SrGe6N8 [Imm2] by DFT-HSE06 -> electronic permittivity 4.77, refractive index 2.18, birefringence 0.045, reflectance below the gap 0.138, electronic polarisability 27.1 Å³ per formula unit
SrSc2F8 [C2/m] by DFT-r2SCAN -> electronic permittivity 2.63, ionic permittivity 9.75, refractive index 1.62, birefringence 0.040, reflectance below the gap 0.056, electronic polarisability 10.7 Å³ per formula unit
YSnF₇ [No. 4] by DFT-r2SCAN -> electronic permittivity 2.16, ionic permittivity 4.17, refractive index 1.47, birefringence 0.011, reflectance below the gap 0.036, electronic polarisability 8.92 Å³ per formula unit
AgCd2GaS4 [Pmn21] by DFT-HSE06 -> electronic permittivity 5.34, refractive index 2.31, birefringence 0.031, reflectance below the gap 0.157, electronic polarisability 26.5 Å³ per formula unit
Rb₆HgS₄ [No. 186] by r²SCAN and r²SCAN+rVV10 -> electronic permittivity 3.63, ionic permittivity 3.88, refractive index 1.90, birefringence 0.017, reflectance below the gap 0.097, electronic polarisability 40.7 Å³ per formula unit
KNaMoO2F4 [P4/nmm] by DFT-r2SCAN (remark: has imaginary modes) -> electronic permittivity 2.29, refractive index 1.51, birefringence 0.142, reflectance below the gap 0.042, electronic polarisability 10.5 Å³ per formula unit, highest polar longitudinal frequency 955 cm-1
BaN [No. 12] by DFT-HSE06 -> electronic permittivity 7.16, refractive index 2.68, birefringence 0.374, reflectance below the gap 0.208, electronic polarisability 7.70 Å³ per formula unit
K₃InP₂ [No. 72] by r²SCAN and r²SCAN+rVV10 -> electronic permittivity 5.72, ionic permittivity 5.92, refractive index 2.39, birefringence 0.281, reflectance below the gap 0.168, electronic polarisability 27.0 Å³ per formula unit
ZnInRhO₄ [No. 74] by DFT-r2SCAN -> electronic permittivity 5.33, ionic permittivity 5.55, refractive index 2.31, birefringence 0.131, reflectance below the gap 0.156, electronic polarisability 11.7 Å³ per formula unit
NbO₂ [No. 14] by PBEsol+U -> electronic permittivity 7.59, ionic permittivity 8.80, refractive index 2.75, birefringence 0.265, reflectance below the gap 0.218, electronic polarisability 5.45 Å³ per formula unit [expt.: NbO2 (low-temperature phase (distorted rutile), I41/a): electronic permittivity 7.2 (in the basal plane, 298 K, IR reflectance oscillator fit)]
CsLiMoO₄ [No. 216] by DFT-HSE06 -> electronic permittivity 2.41, refractive index 1.55, birefringence 0.000, reflectance below the gap 0.047, electronic polarisability 11.4 Å³ per formula unit [expt.: electronic permittivity 2.47 (from refractive indices by prism coupling, on a single crystal)]
HgZn₂Se₃ [No. 9] by r²SCAN and r²SCAN+rVV10 -> electronic permittivity 7.80, ionic permittivity 5.09, refractive index 2.79, birefringence 0.044, reflectance below the gap 0.223, electronic polarisability 24.2 Å³ per formula unit
LaTa₃O₉ [No. 62] by DFT-r2SCAN -> electronic permittivity 5.16, refractive index 2.27, birefringence 0.127, reflectance below the gap 0.151, electronic polarisability 22.0 Å³ per formula unit, highest polar longitudinal frequency 906 cm-1
Ba₃InCl₃F₆ [No. 176] by DFT-r2SCAN -> electronic permittivity 2.71, ionic permittivity 5.92, refractive index 1.65, birefringence 0.037, reflectance below the gap 0.060, electronic polarisability 22.9 Å³ per formula unit
C₆H₁₂N₆O₁₀Zn [No. 2] by r²SCAN and r²SCAN+rVV10 -> electronic permittivity 2.75, ionic permittivity 2.28, refractive index 1.66, birefringence 0.270, reflectance below the gap 0.061, electronic polarisability 27.8 Å³ per formula unit
Bi₃W₂SbO₁₂ [No. 1] by DFT-HSE06 -> electronic permittivity 5.33, refractive index 2.31, birefringence 0.069, reflectance below the gap 0.156, electronic polarisability 35.2 Å³ per formula unit
Bi₂Pt₂O₇ [No. 227] by DFT-r2SCAN (remark: has imaginary modes) -> electronic permittivity 8.57, ionic permittivity 25.7, refractive index 2.93, birefringence 0.000, reflectance below the gap 0.241, electronic polarisability 24.2 Å³ per formula unit
GaNb(PO₄)₂(SO₄) [No. 9] by DFT-r2SCAN (remark: has imaginary modes) -> electronic permittivity 3.06, refractive index 1.75, birefringence 0.050, reflectance below the gap 0.074, electronic polarisability 22.4 Å³ per formula unit, highest polar longitudinal frequency 1347 cm-1
Tl3AsSe3 [R3m] by r²SCAN and r²SCAN+rVV10 -> electronic permittivity 10.6, ionic permittivity 13.4, refractive index 3.25, birefringence 0.218, reflectance below the gap 0.280, electronic polarisability 36.6 Å³ per formula unit [expt.: refractive index 3.15 (single crystal, at 3390 nm, light polarisation listed as perpendicular, [100] acoustic wave)]
Ba₂NdRuO₆ [No. 225] by r²SCAN and HSE06 (remark: has imaginary modes) -> electronic permittivity 5.02, refractive index 2.24, birefringence 0.000, reflectance below the gap 0.147, electronic polarisability 21.1 Å³ per formula unit, highest polar longitudinal frequency 724 cm-1
MnFeF₄ [No. 30] by DFT-HSE06 -> electronic permittivity 2.36, refractive index 1.54, birefringence 0.015, reflectance below the gap 0.045, electronic polarisability 5.64 Å³ per formula unit
Ni₃Ti₃Te₂O₁₆ [No. 8] by r²SCAN+U and HSE06 -> electronic permittivity 5.02, ionic permittivity 12.8, refractive index 2.24, birefringence 0.391, reflectance below the gap 0.146, electronic polarisability 37.6 Å³ per formula unit
CaB3O5(OH) [Pna21] by DFT-HSE06 -> electronic permittivity 2.61, refractive index 1.62, birefringence 0.034, reflectance below the gap 0.055, electronic polarisability 8.57 Å³ per formula unit [expt.: CaB3O5(OH) (fabianite, P21/c): refractive index 1.65 (at 589 nm, greatest principal value)]
RbMnZrF₇ [No. 63] by DFT-HSE06 -> electronic permittivity 2.20, refractive index 1.48, birefringence 0.011, reflectance below the gap 0.038, electronic polarisability 10.4 Å³ per formula unit
AgIn3P2Te2 [P-4m2] by r²SCAN and r²SCAN+rVV10 -> electronic permittivity 10.4, ionic permittivity 2.56, refractive index 3.22, birefringence 0.016, reflectance below the gap 0.276, electronic polarisability 42.2 Å³ per formula unit
ScNbO₄ [No. 12] by DFT-r2SCAN -> electronic permittivity 4.29, ionic permittivity 17.2, refractive index 2.07, birefringence 0.119, reflectance below the gap 0.122, electronic polarisability 10.3 Å³ per formula unit
tetragonal TlInSe₂ by r²SCAN and r²SCAN+rVV10 -> electronic permittivity 8.43, ionic permittivity 20.6, refractive index 2.90, birefringence 0.151, reflectance below the gap 0.238, electronic polarisability 18.9 Å³ per formula unit [expt.: refractive index 2.99 (at 1150 nm, in the basal plane, Sellmeier fit to earlier ellipsometry data)]
BaSe₂F₁₀ [No. 15] by r²SCAN and r²SCAN+rVV10 -> electronic permittivity 2.51, ionic permittivity 5.11, refractive index 1.59, birefringence 0.103, reflectance below the gap 0.051, electronic polarisability 14.5 Å³ per formula unit
Cs₃Fe₂F₉ [No. 194] by DFT-HSE06 -> electronic permittivity 2.28, refractive index 1.51, birefringence 0.010, reflectance below the gap 0.041, electronic polarisability 18.4 Å³ per formula unit
InGeTe₃ [No. 162] by r²SCAN and r²SCAN+rVV10 -> electronic permittivity 11.8, ionic permittivity 6.25, refractive index 3.43, birefringence 0.672, reflectance below the gap 0.301, electronic polarisability 29.8 Å³ per formula unit
Li9NS3 [Pm-3m] by DFT-HSE06 -> electronic permittivity 4.09, refractive index 2.02, birefringence 0.000, reflectance below the gap 0.114, electronic polarisability 20.0 Å³ per formula unit
Mg₂ScWO₆ [No. 1] by r²SCAN+U and HSE06 -> electronic permittivity 4.14, ionic permittivity 13.6, refractive index 2.04, birefringence 0.053, reflectance below the gap 0.116, electronic polarisability 13.4 Å³ per formula unit